Relaxed structures from a DFT study of Ge on Hf's site in HfSiO4 (I41/amd)

They can include metastable forms and reference structures, such as a clean host or a free molecule. Learned potentials proposed many of the starting structures, and made any amorphous part.

A periodic cell (GeHf15O64Si16), relaxed in r2SCAN with forces of up to 0.12 eV/Å left:
96
Lattice="6.5812 -6.5812 5.9708 6.5812 6.5812 5.9708 -6.5812 -6.5812 5.9708" pbc="T T T"
O -1.216 -1.639 2.652
O 1.216 -1.639 2.652
Si 0 -1.639 3.732
Hf 3.292 1.653 3.73
O 3.338 -2.854 4.156
O 3.337 -0.424 4.156
O 0 -2.854 4.813
O 0 -0.423 4.812
Hf 0 -4.939 5.221
Si 3.385 -1.639 5.239
O -4.507 -4.926 5.637
O -2.074 -4.925 5.637
O 2.075 -4.926 5.636
O 4.507 -4.926 5.636
O 2.075 1.648 5.636
O 4.508 1.648 5.637
O 2.155 -1.64 6.312
O 4.63 -1.639 6.331
Si -3.292 -4.928 6.718
Si 3.293 -4.928 6.717
Hf 0 -1.638 6.712
Ge 6.582 -1.634 6.726
Si 3.292 1.65 6.717
Hf 6.583 4.944 6.723
O 0.001 -6.14 7.127
O 6.581 -6.065 7.123
O 0.001 -3.706 7.126
O 6.581 -3.589 7.104
O 6.581 0.315 7.107
O 6.581 2.79 7.123
O -3.294 -6.146 7.799
O 3.294 -6.145 7.799
O -3.294 -3.713 7.798
O 3.294 -3.714 7.798
O 3.296 0.435 7.798
O 3.295 2.867 7.799
Hf -3.281 -8.221 8.214
Hf 3.28 -8.22 8.217
Si 0 -4.923 8.205
Si 6.582 -4.834 8.195
Hf 3.312 -1.64 8.222
Si 6.582 1.561 8.197
O -1.212 -8.217 8.615
O 1.212 -8.217 8.615
O -1.215 -1.639 8.615
O 1.215 -1.639 8.614
O 5.363 -1.637 8.633
O 7.801 -1.638 8.634
O -1.216 -4.924 9.285
O 1.216 -4.924 9.284
O 5.367 -4.882 9.279
O 7.796 -4.882 9.28
O 5.367 1.607 9.28
O 7.796 1.608 9.281
Si 0 -8.223 9.706
Hf 3.289 -4.927 9.705
Si 0.001 -1.64 9.703
Si 6.581 -1.638 9.702
Hf 3.286 1.648 9.705
Hf 9.876 1.649 9.701
O 3.244 -9.435 10.127
O 3.245 -7.005 10.127
O 3.284 -2.855 10.122
O 9.881 -2.855 10.122
O 3.285 -0.423 10.122
O 9.879 -0.423 10.123
O 0 -9.448 10.763
O 0 -7.006 10.778
O -0.001 -2.855 10.791
O 6.581 -2.851 10.791
O 0 -0.426 10.792
O 6.582 -0.426 10.792
Hf 0.002 -11.489 11.184
Si 3.197 -8.22 11.21
Hf 0.002 -4.953 11.186
Hf 6.581 -4.92 11.191
Si 3.284 -1.639 11.201
Si 9.879 -1.639 11.202
O 2.074 -4.934 11.609
O 4.507 -4.933 11.608
O 1.952 -8.221 12.301
O 4.428 -8.221 12.282
O 2.068 -1.639 12.281
O 4.502 -1.639 12.278
O 8.662 -1.639 12.279
O 11.095 -1.639 12.282
Si 3.289 -4.931 12.689
Hf 6.581 -1.64 12.69
O 6.582 -6.153 13.093
O 6.582 -3.719 13.099
O 3.286 -6.147 13.768
O 3.287 -3.714 13.77
Hf 3.269 -8.22 14.19
Si 6.581 -4.938 14.175
O 5.365 -4.941 15.253
O 7.798 -4.941 15.252
